Computed values

Task: estimate the LDA result for a N atom occupying an O lattice site (NO) (site 1 of 4) in MgZn<sub>3</sub>O<sub>4</sub> (Pmc2<sub>1</sub>, no. 26) (doped with 6.25% nitrogen).
Answer: theoretical widest gap in the density of states around E<sub>F</sub> 0.774 eV and theoretical HOMO-LUMO energy gap ΔE<sub>HL</sub> 0.000 eV
When Mg0.25Zn0.75O (alloy, wurtzite, P63mc) is measured, the band gap is 3.8 eV (film, 300 K, optical absorption).

Q: What does PBEsol give for a S atom occupying an O lattice site (SO) (6-fold site) in Ca<sub>4</sub>O<sub>3</sub>F<sub>2</sub> (C2/m, no. 12) (1-in-9 replacement)?
A: The theoretical widest gap in the density of states around E<sub>F</sub> is 3.566 eV and the theoretical HOMO-LUMO energy gap ΔE<sub>HL</sub> is 3.566 eV.

Task: estimate the HSE06 result for CsGaSe<sub>2</sub> (C2, no. 5).
Answer: theoretical widest gap in the density of states around E<sub>F</sub> 3.418 eV and theoretical HOMO-LUMO energy gap ΔE<sub>HL</sub> 3.418 eV

Task: estimate the PBEsol result for a neutral vacant N site (VN) (site 2 of 6) in ScGa<sub>2</sub>Al<sub>3</sub>N<sub>6</sub> (P3m1, no. 156) (supercell size: 36 atoms).
Answer: theoretical widest gap in the density of states around E<sub>F</sub> 1.315 eV and theoretical HOMO-LUMO energy gap ΔE<sub>HL</sub> 0.070 eV

Q: What does DD-PBE0 give for M'-LuTaO4 (P2/c)?
A: The theoretical widest gap in the density of states around E<sub>F</sub> is 6.040 eV and the theoretical HOMO-LUMO energy gap ΔE<sub>HL</sub> is 6.040 eV.

Task: estimate the HSE06 result for Zn<sub>2</sub>HfO<sub>4</sub> (C2/m, no. 12).
Answer: theoretical widest gap in the density of states around E<sub>F</sub> 4.547 eV and theoretical HOMO-LUMO energy gap ΔE<sub>HL</sub> 4.547 eV

Task: estimate the EV93 result for a P atom occupying a N lattice site (PN) in KDP-type H<sub>6</sub>AsNO<sub>4</sub> (1-in-4 replacement).
Answer: theoretical widest gap in the density of states around E<sub>F</sub> 4.703 eV and theoretical HOMO-LUMO energy gap ΔE<sub>HL</sub> 4.703 eV

Task: estimate the DSH result for MgIn<sub>2</sub>SnO<sub>6</sub> (R3, no. 146).
Answer: theoretical widest gap in the density of states around E<sub>F</sub> 4.403 eV and theoretical HOMO-LUMO energy gap ΔE<sub>HL</sub> 4.403 eV

Q: What does AK13 give for a W atom occupying a Lu lattice site (W<sub>Lu</sub>) in zircon-type LuVO<sub>4</sub> (doped with 16.7% tungsten)?
A: The theoretical widest gap in the density of states around E<sub>F</sub> is 1.838 eV and the theoretical HOMO-LUMO energy gap ΔE<sub>HL</sub> is 0.670 eV.
As measured, undoped LuVO4 (I41/amd) has a band gap of 3.79 eV (normal-incidence reflectance maximum).

Q: What does HSE06 give for a neutral P-on-Co antisite defect (PCo) in BaCo<sub>2</sub>P<sub>2</sub>O<sub>8</sub> (R-3, no. 148) (supercell size: 52 atoms) (remark: doubtful: the cells may differ in a second way, such as a distortion that only some of them made, so their differences needn't come from the stated change)?
A: The theoretical widest gap in the density of states around E<sub>F</sub> is 2.008 eV.

Q: What does r2SCAN give for CdAlSbSe (R3m, no. 160)?
A: The theoretical widest gap in the density of states around E<sub>F</sub> is 0.904 eV and the theoretical HOMO-LUMO energy gap ΔE<sub>HL</sub> is 0.904 eV.

Q: What does vdW-DF3-opt2 give for delafossite ScCuO<sub>2</sub> (R-3m, no. 166)?
A: The theoretical widest gap in the density of states around E<sub>F</sub> is 2.233 eV and the theoretical HOMO-LUMO energy gap ΔE<sub>HL</sub> is 2.233 eV.
In experiments on ScCuO2 (R-3m), the optical gap is 3.88 eV (3-layer polytype, powder, UV-vis absorption spectra).

Q: What does r2SCAN give for a Pb atom occupying a Ti lattice site (PbTi) in hexagonal ZnTiO<sub>3</sub> (1-in-8 replacement)?
A: The theoretical widest gap in the density of states around E<sub>F</sub> is 2.897 eV and the theoretical HOMO-LUMO energy gap ΔE<sub>HL</sub> is 2.897 eV.
Experimentally, undoped ZnTiO3 (R-3) has a band gap of 3.1 eV.

Q: What does HSE06 give for Ru substituting for Bi (site 2 of 2) in BiTaO4 (P-1) (1 in 4)?
A: The theoretical widest gap in the density of states around E<sub>F</sub> is 2.374 eV, the theoretical HOMO-LUMO energy gap ΔE<sub>HL</sub> is 2.374 eV, the net μ<sub>spin</sub> per cell is 3 μ_B and the maximum site-projected spin moment is 1.941 μ_B.
As measured, undoped BiTaO4 (P-1) has a band gap of 2.77 eV (powder, UV-visible diffuse reflectance).

Task: estimate the LDA result for a neutral Ga-on-P antisite defect (GaP) (site 1 of 6) in Ga<sub>7</sub>P<sub>6</sub>As (R3m, no. 160) (supercell size: 42 atoms) (remark: doubtful).
Answer: theoretical widest gap in the density of states around E<sub>F</sub> 0.529 eV

Q: What does GW (G0W0 from r²SCAN) give for a C atom occupying a N lattice site (CN) (4-fold site) in LaTaN<sub>2</sub>O (Pmc2<sub>1</sub>, no. 26) (1-in-16 replacement) (remark: doubtful)?
A: The theoretical widest gap in the density of states around E<sub>F</sub> is 0.694 eV.
When undoped LaTaN2O (perovskite) is measured, the optical gap is 2.0 eV (powder, 298 K, diffuse reflectance onset).

Task: estimate the HISS result for La substituting for Ba in Ba3Cr2S6 (R-3c) (1 in 12) (remark: not the ground state).
Answer: theoretical widest gap in the density of states around E<sub>F</sub> 2.117 eV, theoretical HOMO-LUMO energy gap ΔE<sub>HL</sub> 2.117 eV, net μ<sub>spin</sub> per cell 25 μ_B and maximum site-projected spin moment 3.626 μ_B

Task: estimate the HSE06 result for Nb substituting for Ti in BaSrTiSe4 (P21/m) (1 in 4).
Answer: theoretical widest gap in the density of states around E<sub>F</sub> 1.405 eV, theoretical HOMO-LUMO energy gap ΔE<sub>HL</sub> 1.109 eV, net μ<sub>spin</sub> per cell 1 μ_B and maximum site-projected spin moment 0.634 μ_B

Task: estimate the BLYP result for a neutral vacant Bi site (VBi) in RbMgBi (P4/nmm, no. 129) (supercell size: 24 atoms).
Answer: theoretical widest gap in the density of states around E<sub>F</sub> 0.338 eV and theoretical HOMO-LUMO energy gap ΔE<sub>HL</sub> 0.000 eV

Task: estimate the HSE06 result for Zn<sub>8</sub>S<sub>3</sub>Te<sub>5</sub> (Pm, no. 6).
Answer: theoretical widest gap in the density of states around E<sub>F</sub> 1.469 eV and theoretical HOMO-LUMO energy gap ΔE<sub>HL</sub> 1.469 eV

Task: estimate the r2SCAN result for a neutral O interstitial in In2AlP2As (Cm) (36-atom cell).
Answer: theoretical widest gap in the density of states around E<sub>F</sub> 1.440 eV and theoretical HOMO-LUMO energy gap ΔE<sub>HL</sub> 1.440 eV

Q: What does B3LYP give for a Pb atom occupying an As lattice site (PbAs) (site 1 of 4) in anorpiment (As<sub>2</sub>S<sub>3</sub>) (1-in-16 replacement)?
A: The theoretical widest gap in the density of states around E<sub>F</sub> is 2.100 eV and the maximum site-projected spin moment is 0.145 μ_B.
When undoped As2S3 (amorphous) is measured, the optical gap is 2.3 eV (approximate one-photon absorption edge).

Task: estimate the SCAN0 result for Fe4TiSi3 (P4/mmm).
Answer: theoretical widest gap in the density of states around E<sub>F</sub> 2.284 eV and theoretical HOMO-LUMO energy gap ΔE<sub>HL</sub> 2.284 eV

Task: estimate the DD-r²SCANH result for a Si atom occupying a Sn lattice site (SiSn) in kesterite-type Cu<sub>2</sub>ZnSnS<sub>4</sub> (doped with 12.5% silicon).
Answer: theoretical widest gap in the density of states around E<sub>F</sub> 1.509 eV and theoretical HOMO-LUMO energy gap ΔE<sub>HL</sub> 1.509 eV

Task: estimate the HSE06 result for a neutral H interstitial (H<sub>i</sub>) in LiScAs<sub>2</sub>O<sub>7</sub> (C2, no. 5) (supercell size: 33 atoms).
Answer: theoretical widest gap in the density of states around E<sub>F</sub> 2.386 eV, theoretical HOMO-LUMO energy gap ΔE<sub>HL</sub> 1.897 eV, net μ<sub>spin</sub> per cell 1 μ_B and maximum site-projected spin moment 0.160 μ_B

Task: estimate the mTASK result for a neutral S self-interstitial (S<sub>i</sub>) in CdZn<sub>2</sub>S<sub>3</sub> (R3m, no. 160) (supercell size: 24 atoms).
Answer: theoretical widest gap in the density of states around E<sub>F</sub> 2.937 eV and theoretical HOMO-LUMO energy gap ΔE<sub>HL</sub> 2.937 eV

Q: What does r²SCANh give for Si<sub>5</sub>Ge<sub>3</sub>Sn<sub>2</sub> (Imm2, no. 44)?
A: The theoretical widest gap in the density of states around E<sub>F</sub> is 0.645 eV and the theoretical HOMO-LUMO energy gap ΔE<sub>HL</sub> is 0.645 eV.

Q: What does LDA give for Mg5PbGe6O18 (P1) (middle pair)?
A: The theoretical widest gap in the density of states around E<sub>F</sub> is 2.098 eV and the theoretical HOMO-LUMO energy gap ΔE<sub>HL</sub> is 2.098 eV.

Q: What does HSE06 give for a Mg atom occupying a Ca lattice site (MgCa) in BaCaGe (Pnma, no. 62) (1-in-8 replacement)?
A: The theoretical widest gap in the density of states around E<sub>F</sub> is 0.695 eV and the theoretical HOMO-LUMO energy gap ΔE<sub>HL</sub> is 0.695 eV.

Task: estimate the PBEsol result for a Sr atom occupying a Cd lattice site (SrCd) in CdIn<sub>2</sub>O<sub>4</sub> (I4<sub>1</sub>/amd, no. 141) (1-in-4 replacement).
Answer: theoretical widest gap in the density of states around E<sub>F</sub> 1.138 eV and theoretical HOMO-LUMO energy gap ΔE<sub>HL</sub> 1.138 eV

Task: estimate the DD-RSH-CAM result for a Co atom occupying a Cu lattice site (CoCu) in Cu<sub>2</sub>Al<sub>2</sub>SSe<sub>3</sub> (C2, no. 5) (doped with 25% cobalt).
Answer: theoretical widest gap in the density of states around E<sub>F</sub> 2.148 eV, theoretical HOMO-LUMO energy gap ΔE<sub>HL</sub> 2.148 eV, net μ<sub>spin</sub> per cell 2 μ_B and maximum site-projected spin moment 1.972 μ_B

Q: What does PBE0 give for SrCaMnSe3 (Cmcm) (remark: not the ground state)?
A: The theoretical widest gap in the density of states around E<sub>F</sub> is 3.177 eV, the theoretical HOMO-LUMO energy gap ΔE<sub>HL</sub> is 3.177 eV and the maximum site-projected spin moment is 4.421 μ_B.